Computed values

KYS2 in R-3m, #166; DFT (PBEsol); density 3.187 g/cm³; mean distance to the nearest neighbour 2.841 Å; lattice constant a 3.994 Å; lattice constant c 21.73 Å; mean distance from the Y site to its 6 nearest neighbours 2.738 Å; vs measured: a = 4.022 Å (α-NaFeO2 type, X-ray diffraction)
antiperovskite Sr3PbO; DFT (PBEsol); density 6.002 g/cm³; mean distance to the nearest neighbour 2.774 Å; lattice constant a 5.123 Å; mean distance from the Sr site to its 2 nearest neighbours 2.562 Å; vs measured: a = 5.151 Å (cubic antiperovskite)
L10 PtZn; DFT (PBEsol); density 15.46 g/cm³; mean distance to the nearest neighbour 2.655 Å; lattice constant a 2.834 Å; lattice constant c 3.484 Å; mean distance from the Pt site to its 12 nearest neighbours 2.715 Å; vs measured: a = 2.864, c = 3.51 Å (diffraction)
Rh3Pt in Pm-3m, #221; DFT (PBEsol); density 15.09 g/cm³; mean distance to the nearest neighbour 2.696 Å; lattice constant a 3.813 Å; mean distance from Pt to its 12 nearest neighbours 2.696 Å; mean distance from Rh to its 12 nearest neighbours 2.696 Å
hexagonal close-packed Y; DFT (PBEsol); density 4.721 g/cm³; mean distance to the nearest neighbour 3.482 Å; lattice constant a 3.594 Å; lattice constant c 5.593 Å; mean distance from the Y site to its 12 nearest neighbours 3.538 Å; vs measured: density 4.472 g/cm³ (hcp, 298 K), a = 3.648, c = 5.732 Å (hcp)
Al4N3As in R3m, #160; DFT (PBEsol); density 3.592 g/cm³; mean distance to the nearest neighbour 1.960 Å; lattice constant a 3.048 Å; lattice constant c 38.77 Å; mean distance from the N site to its 4 nearest neighbours 1.880 Å
Ca4Se3S in Pm-3m; DFT (PBEsol); density 3.616 g/cm³; mean distance to the nearest neighbour 2.910 Å; lattice constant a 5.820 Å; mean distance from S to its 6 nearest neighbours 2.910 Å; mean distance from Se to its 6 nearest neighbours 2.910 Å
BN in F-43m, #216, (001) biaxial strain, ε = -1%; DFT (PBEsol); density 3.567 g/cm³; mean distance to the nearest neighbour 1.554 Å; shortest distance from B to its first shell of neighbours 1.554 Å; longest distance from B to its first shell of neighbours 1.554 Å; strain normal to the (001) plane 0.458 %; vs measured: unstrained BN (zincblende, F-43m): density 3.45 g/cm³ (experimental, not X-ray)
TiNb2CN2 in I4/mmm, #139; DFT (r2SCAN); density 7.127 g/cm³; mean distance to the nearest neighbour 2.126 Å; lattice constant a 3.094 Å; lattice constant c 13.32 Å; mean distance from the Ti site to its 6 nearest neighbours 2.199 Å
Rb4ICl3 in Pm-3m; DFT (PBEsol); density 3.045 g/cm³; mean distance to the nearest neighbour 3.397 Å; lattice constant a 6.794 Å; mean distance from Cl to its 6 nearest neighbours 3.397 Å; mean distance from I to its 6 nearest neighbours 3.397 Å
YRh3Al in Pm-3m, #221; DFT (PBEsol); density 7.991 g/cm³; mean distance to the nearest neighbour 2.410 Å; lattice constant a 4.452 Å; mean distance from the Al site to its 6 nearest neighbours 2.226 Å
LaAuGe in P63mc, #186; DFT (PBEsol); density 9.841 g/cm³; mean distance to the nearest neighbour 2.780 Å; lattice constant a 4.477 Å; lattice constant c 7.941 Å; mean distance from the La site to its 14 nearest neighbours 3.364 Å; vs measured: a = 4.462, c = 8.161 Å (diffraction)
Rh4Al3Zn in Im-3m, #229; DFT (PBEsol); density 8.835 g/cm³; mean distance to the nearest neighbour 2.573 Å; lattice constant a 5.941 Å; mean distance from Zn to its 8 nearest neighbours 2.573 Å; mean distance from Al to its 8 nearest neighbours 2.573 Å
half-Heusler ZrNiSn in F-43m; DFT (PBEsol); density 7.978 g/cm³; mean distance to the nearest neighbour 2.628 Å; mean distance from Zr to its 4 nearest neighbours 2.628 Å; vs measured: density 7.81 g/cm³ (MgAgAs type, X-ray density, X-ray powder diffraction)
CsAu3Te2 in P-3m1, #164; DFT (r2SCAN); density 7.566 g/cm³; mean distance to the nearest neighbour 2.842 Å; lattice constant a 6.764 Å; lattice constant c 5.423 Å; mean distance from the Te site to its 3 nearest neighbours 2.604 Å
rock salt HfN in Fm-3m, #225, +3% strain applied along the [001] axis; DFT (PBEsol); density 13.72 g/cm³; mean distance to the nearest neighbour 2.241 Å; shortest distance from N to its first shell of neighbours 2.241 Å; longest distance from N to its first shell of neighbours 2.318 Å; mean transverse strain -0.421 %; vs measured: unstrained HfN (Fm-3m): density 14 g/cm³ (theoretical density)
Mg3CdTe4 in Cm, #8; DFT (PBEsol); density 4.296 g/cm³; mean distance to the nearest neighbour 2.790 Å; lattice constant a 16.86 Å; lattice constant b 4.572 Å; lattice constant c 7.900 Å; β of the conventional cell 117.9 °
GaAs; DFT (PBEsol); density 5.295 g/cm³; mean distance to the nearest neighbour 2.451 Å; lattice constant a 5.661 Å; mean distance from the As site to its 4 nearest neighbours 2.451 Å; vs measured: density 5.32 g/cm³ (zincblende, 300 K), a = 5.6 Å (298 K, rounded to two digits)
bcc Li, (001) biaxial strain, ε = -4.5%; DFT (PBEsol); density 0.565 g/cm³; mean distance to the nearest neighbour 2.995 Å; shortest distance from Li to its first shell of neighbours 2.995 Å; longest distance from Li to its first shell of neighbours 2.995 Å; strain normal to the (001) plane 10.37 %; vs measured: unstrained Li (bc cubic, Im-3m): density 0.534 g/cm³ (293 K)
LuOF in R-3m, #166; DFT (PBEsol); density 9.424 g/cm³; mean distance to the nearest neighbour 2.269 Å; lattice constant a 3.716 Å; lattice constant c 18.56 Å; mean distance from the Lu site to its 8 nearest neighbours 2.300 Å; vs measured: a = 3.718, c = 18.52 Å (rhombohedral, hexagonal axes)
TaNbGe in P3m1; DFT (PBEsol); density 10.81 g/cm³; mean distance to the nearest neighbour 2.622 Å; lattice constant a 3.305 Å; lattice constant c 5.629 Å; mean distance from the Ge site to its 6 nearest neighbours 2.623 Å
CsCl-type MgLa, +2% strain applied along the [001] axis; DFT (PBEsol); density 4.519 g/cm³; mean distance to the nearest neighbour 3.390 Å; shortest distance from La to its first shell of neighbours 3.390 Å; longest distance from La to its first shell of neighbours 3.390 Å; mean transverse strain -0.779 %
PtIn2 in Fm-3m; DFT (PBEsol); density 10.90 g/cm³; mean distance to the nearest neighbour 2.759 Å; lattice constant a 6.372 Å; mean distance from the In site to its 4 nearest neighbours 2.759 Å; vs measured: density 10.94 g/cm³ (damiaoite, given as specific gravity), a = 6.353 Å (fluorite)
Cu2ScGaO4 in R-3m, #166, 1/1 SL; DFT (r2SCAN); density 5.332 g/cm³; mean distance to the nearest neighbour 1.894 Å; lattice constant a 3.099 Å; lattice constant c 34.34 Å; mean distance from Ga to its 6 nearest neighbours 2.034 Å; mean distance from Sc to its 6 nearest neighbours 2.087 Å
RhIn3 in Pm-3m, #221; DFT (r2SCAN); density 9.405 g/cm³; mean distance to the nearest neighbour 3.034 Å; lattice constant a 4.291 Å; mean distance from the In site to its 12 nearest neighbours 3.034 Å
CaNi2Si2 in I4/mmm, #139; DFT (PBEsol); density 4.768 g/cm³; mean distance to the nearest neighbour 2.435 Å; lattice constant a 3.937 Å; lattice constant c 9.604 Å; mean distance from the Ca site to its 18 nearest neighbours 3.130 Å; vs measured: a = 3.987, c = 9.672 Å (diffraction)
SnSi7 in R3m, #160; DFT (PBEsol); density 3.028 g/cm³; mean distance to the nearest neighbour 2.374 Å; lattice constant a 3.932 Å; lattice constant c 38.74 Å; mean distance from the Sn site to its 4 nearest neighbours 2.522 Å
Li3Cu in Pm-3m; DFT (PBEsol); density 2.378 g/cm³; mean distance to the nearest neighbour 2.751 Å; lattice constant a 3.891 Å; mean distance from the Li site to its 12 nearest neighbours 2.751 Å
zinc-blende ZnS in F-43m, -2% biaxial strain in the (001) plane; DFT (PBEsol); density 4.295 g/cm³; mean distance to the nearest neighbour 2.305 Å; shortest distance from Zn to its first shell of neighbours 2.305 Å; longest distance from Zn to its first shell of neighbours 2.305 Å; vs measured: unstrained ZnS (sphalerite, F-43m): density 4 g/cm³ (298 K)
cubic BP; DFT (PBEsol); density 3.004 g/cm³; mean distance to the nearest neighbour 1.958 Å; lattice constant a 4.521 Å; mean distance from the B site to its 4 nearest neighbours 1.958 Å; vs measured: density 2.97 g/cm³ (sphalerite, theoretical (X-ray) density), a = 4.538 Å (zinc blende, single crystal, 100 K, single-crystal XRD)
D03 Cu3Al, (001) biaxial strain, ε = +1.6%; DFT (PBEsol); density 7.527 g/cm³; mean distance to the nearest neighbour 2.499 Å; shortest distance from Cu to its first shell of neighbours 2.499 Å; longest distance from Cu to its first shell of neighbours 2.499 Å; strain normal to the (001) plane -3.042 %
CaF2 in Fm-3m, #225, (001) biaxial strain, ε = -1%; DFT (PBEsol); density 3.291 g/cm³; mean distance to the nearest neighbour 2.339 Å; shortest distance from F to its first shell of neighbours 2.339 Å; longest distance from F to its first shell of neighbours 2.339 Å; strain normal to the (001) plane 0.595 %; vs measured: unstrained CaF2 (Fm-3m): density 3.179 g/cm³ (298 K, given as specific gravity)